SnSiO4 in P21/c, +2% uniaxial strain along [100]
functional: GGA-PBEsol
cell volume per atom: 9.9 Å³/atom

Hf3ZrS3Se5 in P3m1
functional: HSE03
calculated min. direct gap: 1.663 eV

Cu2SSe3Tl2 in No. 5
functional: PET-OMat-S (machine-learned potential)
frequency of the lowest Γ-point optical mode (negative values denote imaginary frequencies): 45.74 cm⁻¹

hcp copper
functional: r²SCAN
cell volume per atom: 11.5 Å³/atom
lab value: Cu (Fm-3m): volume = 11.79 Å³/atom (293 K, diffraction)

CoMoNb in No. 46
functional: PET-OMat-S (machine-learned potential)
frequency of the lowest Γ-point optical mode (negative values denote imaginary frequencies): 132.4 cm⁻¹

ordered Cd0.5Zn0.5O in No. 160, +3.38% shear strain between [11-20] and [0001]
functional: r²SCAN
calculated band gap: 0.34 eV

ordered MoSe0.25Te1.75 in No. 156
functional: rev-vdW-DF2
unit-cell edge length a: 3.518 angstrom
cell length c: 27.96 angstrom
mass per unit volume: 7.514 g/cm³
average distance from each atom to its closest neighbor: 2.708 angstrom
shortest Mo–neighbor distance in the first coordination shell: 2.578 angstrom
distance from molybdenum to the furthest atom in its first coordination sphere: 2.743 angstrom

BaClF in No. 129
functional: GGA-PBEsol
frequency of the lowest Γ-point optical mode (negative values denote imaginary frequencies): 80.79 cm⁻¹
mean clamped-ion dielectric constant: 3.072
direction-averaged n(0): 1.753
optical birefringence (extraordinary minus ordinary): -0.013
lab value: refractive index = 1.64 (tetragonal, at 589 nm)